Calculated properties

formula; symmetry; functional; remark; result; experimental value
A15 Mo3Al; -; r²SCAN+rVV10; -; E_f -0.25 eV/atom; -
cubic Rb2TeI6; -; PBEsol; -; E_f -0.76 eV/atom; -
CsTbCdSe3; Cmcm; rVV10; -; E_f -1.36 eV/atom; -
arcanite (K2SO4); -; PBE; without LO-TO splitting; highest Γ-point phonon frequency 1116 cm⁻¹; highest zone-centre phonon = 1146 cm⁻¹ (powder, Raman)
rock-salt AgCl; -; revPBE+D3; -; E_f -0.47 eV/atom; formation enthalpy = -127 kJ/mol, or -0.6581 eV/atom (298.15 K)
CsCl-type TlI; Pm-3m; revPBE+D3; "D3 may have made this false; too near zero to be told from an imaginary frequency"; ω_TO(Γ) 3.58 cm⁻¹; zone-centre TO phonon = 52 cm⁻¹ (CsCl type)
cubic BaZrO3; -; r²SCAN; -; "elastic constant C33 319 GPa; elastic constant C44 91.0 GPa; elastic constant C66 91.0 GPa"; -
Cr5B3; I4/mcm; r²SCAN0; -; cell volume per atom 9.5 A^3/atom; volume = 9.91 Å³/atom (diffraction)